Calculated properties

## NiPt2Zr3 (P2_1/m)
hybrid DFT (HSE06) results
DOS near EF (about ±0.4 eV): 0.525 states/eV per atom

## BaCoMg2 (Cmcm)
MACE-MPA-0 (machine-learned potential) results
elastic Debye temperature θD: 259.9 K

## NbSeTe, freestanding sheet, two monolayers stacked with a 180° twist, selenium above niobium
DFT (LDA) results
DOS near EF (about ±0.2 eV): 1.030 states/eV per atom

## In3Ni4Sn3 (P2/c), superlattice with a 2 + 2 repeat
DFT (PBEsol) results
E_f: -0.2 eV per atom

## Hf2N3Y (P-3m1)
DFT (r2SCAN) results
E_f: -2.0 eV per atom

## CsLaS2 (R-3m)
MACE-MPA-0 (machine-learned potential) results
mean atomic volume: 33 Å³/atom

## Fe2GaGe (Fm-3m)
DFT (PBEsol) results
mean atomic volume: 12 Å³/atom

## SeTe3Zn4 (R3m)
DFT (PBEsol) results
hole eff. mass (directional harmonic avg.): 0.186 m_0
arithmetic mean of the Voigt and Reuss shear moduli: 24.81 GPa
polycrystalline Young's modulus (Hill): 64.40 GPa
elastic constant C11: 91.23 GPa
elastic constant C12: 36.21 GPa
elastic constant C13: 31.18 GPa

## B2Ga2P3Sb (P3m1)
DFT (r2SCAN) results
mean atomic volume: 18 Å³/atom

## fluorite-type PtAl2 (Fm-3m)
hybrid DFT (HSE06) results
mean atomic volume: 17 Å³/atom
experiment: volume 17.20 Å³/atom (diffraction)

## MgYCuAsP (P3m1), 1 + 1 superlattice
HSE12s results
calculated Eg: 0.9 eV

## AuHfNiSi2 (I-4m2)
PET-OMat-S (machine-learned potential) results
E_f: -0.4 eV per atom

## Ge2IrRh (Pmc2_1), superlattice with a 1 + 1 repeat
PET-MAD-S 1.6 (machine-learned potential) results
incompressibility: 151 GPa

## As2Cu2GeSiTe2 (R3m), superlattice with a 2 + 2 repeat
hybrid DFT (HSE06) results
DOS near EF (about ±0.4 eV): 0.174 states/eV per atom

## epsilon-Cu3Sn (Pmmn)
hybrid DFT (HSE06) results
remark: doubtful: it includes the strain energy of another functional's geometry
E_f: 0.0 eV per atom
experiment: formation enthalpy -32.8 kJ/mol, or -0.085 eV/atom (orthorhombic Cu3Ti type)

## Ti4GeB2P (P-6m2)
DFT (PBEsol) results
DOS near EF (about ±0.4 eV): 0.469 states/eV per atom

## MoMnCoGa (F-43m)
DFT (r2SCAN) results
remark: doubtful
DOS near EF (about ±0.4 eV): 0.853 states/eV per atom
degree of spin polarisation around EF: -46.41 %
largest atomic spin magnetic moment: 2.829 μ_B

## In2SSe, freestanding sheet, two monolayers in the same orientation, sulfur above indium
r²SCAN+rVV10 results
remark: doubtful
ionization potential: 6.0 eV

## CoIrMn2Pt4 (P4/mmm), superlattice with a 1 + 1 repeat
DFT (r2SCAN) results
remark: doubtful: the cell isn't fully relaxed
net magnetic moment μ: 1.3 μ_B/atom

## C2Mg2Mo2TiZr (P3m1), superlattice with a 2 + 2 repeat
PET-OMat-S (machine-learned potential) results
mean atomic volume: 16 Å³/atom

## FeSe2Zr6 (P-62m)
r²SCAN+rVV10 results
E_f: -0.7 eV per atom

## B1 zirconium carbide
DFT (r2SCAN) results
mean atomic volume: 13 Å³/atom
experiment: volume 12.98 Å³/atom (298 K, diffraction)

## Sr2SbBr (R-3m)
hybrid DFT (HSE06) results
lattice parameter a: 4.803 Å
unit-cell parameter c: 22.41 Å
volumetric mass density: 4.194 g/cm3
⟨dNN⟩: 3.293 Å
mean nearest-neighbour (NN) distance of antimony for a coordination number of 6: 3.239 Å

## yttrium chromate(V) (I4_1/amd)
DFT (r2SCAN) results
E_f: -2.8 eV per atom

## CdHg2S4Zn (Pm), superlattice with a 2 + 2 repeat
DFT (PBEsol) results
remark: doubtful: the gap is so narrow that the bands may be inverted
electron effective mass m*: 0.05 m_0

## Cs5KAs2 (P-6m2)
DFT (PBEsol) results
mean atomic volume: 44 Å³/atom

## N2TaY (P6_3/mmc)
hybrid DFT (HSE06) results
remark: doubtful: it includes the strain energy of another functional's geometry
E_f: -1.6 eV per atom

## GaSn2Y2 (Immm)
PET-OMat-S (machine-learned potential) results
mean atomic volume: 26 Å³/atom